Simulation summary

Within hybrid DFT (HSE06), the (100) surface of perovskite BaZrS3 (Pnma) (10.8 Å film) is found to have a CBM depth below vacuum of 4.5 eV. Measurements on InAs (F-43m) find an electron affinity of 4.9 eV. Within DFT (PBEsol), the (10-10) surface of wurtzite indium(III) arsenide (P6_3mc) (thickness t = 14.9 Å) is found to have a CBM depth below vacuum of 4.4 eV. Within r2SCAN+D3(BJ), the (11-20) surface of KYS2 (R-3m) (thickness t = 8.1 Å) is found to have a CBM depth below vacuum of 2.0 eV. The (11-20) surface of CdZnO2 (P3m1) (thickness t = 3.4 Å) was studied in DFT (PBE), where its CBM depth below vacuum equals 4.4 eV. The (010) surface of M'-yttrium tantalate (P2/c) (thickness t = 16.3 Å) was studied in DFT (PBE), where its CBM depth below vacuum equals 3.5 eV. The (101) surface of SnSi2 (I4_1/amd) (slab thickness 4.0 Å, H-passivated) was studied in DFT (r2SCAN), where its CBM depth below vacuum equals 3.4 eV. Within RPBE+D3, a sheet of SnSSe (P3m1) (1 layer) (remark: doubtful) is found to have a CBM depth below vacuum of 4.7 eV. A free-standing 2D crystal of diphosphorus trisulfide (P-1) (1L) was studied in DFT-LDA, where its CBM depth below vacuum equals 3.7 eV. Within HSE03, the (110) surface of TiPdSi (F-43m) (thickness t = 4.1 Å) (remark: doubtful: the step to a band edge, which was taken from another method's bands, may not hold here) is found to have a CBM depth below vacuum of 3.8 eV. The (10-10) surface of wurtzite aluminium phosphide (P6_3mc) (thickness t = 13.4 Å) was studied in HSE06@PBE, where its CBM depth below vacuum equals 3.7 eV. The (0001) surface of α-quartz beryllium fluoride (P3_121) (thickness t = 7.0 Å) was studied in DFT (PBEsol), where its CBM depth below vacuum equals 2.6 eV. A thin (100)-oriented layer of titania (about 14 Å thick, with sulfur in place of the outermost oxygen) was studied in rVV10, where its CBM depth below vacuum equals 6.3 eV. Within DFT-LDA, the (10-10) surface of SnGe (P63mc) (3.7 Å film, hydrogen-capped) is found to have a CBM depth below vacuum of 3.7 eV. A free-standing 2D crystal of HfPt2S6 (P-31m) (1L) was studied in DFT (PBEsol), where its CBM depth below vacuum equals 4.6 eV. Within HSE06@PBE, the (0001) surface of akimotoite (magnesium metasilicate) (R-3) (thickness t = 4.6 Å) is found to have a CBM depth below vacuum of 1.1 eV. Within PBE+D3, a free-standing 2D crystal of BiSbSeTe2 (R3m) (1L) is found to have a CBM depth below vacuum of 4.3 eV.